MACE-MPA-0 (machine-learned potential) predicts that C₂CsCu (P4/mmm) (remark: without LO-TO splitting) has a highest zone-center phonon of 1903 cm⁻¹. Measurements on C2CsCu (P42/mmc) find a highest zone-centre phonon of 1945 cm⁻¹ (powder, Raman).

DFT-PBEsol gives Au₂GaSr (R-3m) a computed band gap of 0.00 eV.

DFT-PBEsol gives Al₄LaTi₂ (I4/mmm) (remark: without LO-TO splitting) a highest zone-center phonon of 286 cm⁻¹.

r²SCAN+D3(BJ) predicts that Pb₂S₃Se₃Zr (P3m1) has a formation energy of -0.69 eV per atom.

DFT-HSE06 gives CuAgHgSnSe2Te2 (C2) (+0.8% biaxial strain in the (010) plane) a volume of 29.5 Å³ per atom.

DFT-r2SCAN predicts that O₄Pd₃ (Cmmm) (remark: doubtful: two programs disagree under PBEsol) has a formation energy of -0.28 eV per atom.

N12 gives AgInSTe (I2₁2₁2₁) a formation energy of -0.26 eV per atom.

DFT-PBEsol gives CaRu₂Sb₂ (I4/mmm) a volume of 21.3 Å³ per atom.

DFT (LDA) gives BIn₂Ir₂ (Immm) (P = 4.5 GPa) a density of states within about 0.2 eV of the Fermi level of 0.310 states/eV per atom.

DFT-PBEsol predicts that Y2AsN (P4/mmm) (at 5 GPa) (remark: without LO-TO splitting) has a highest zone-center phonon of 314 cm⁻¹.

DFT-r2SCAN predicts that Br₂ClILi₄ (I-4) (remark: doubtful) has a hole mass (harmonic mean over directions) of 1.884 m_e.

DD-RSH-CAM gives BaZrO3 (Imma) (on the lattice of SrZrO3) a computed smallest direct gap of 6.019 eV. Experiment gives unstrained BaZrO3 (cubic perovskite, Pm-3m) a smallest direct gap of 4.86 eV (UV-visible transmittance).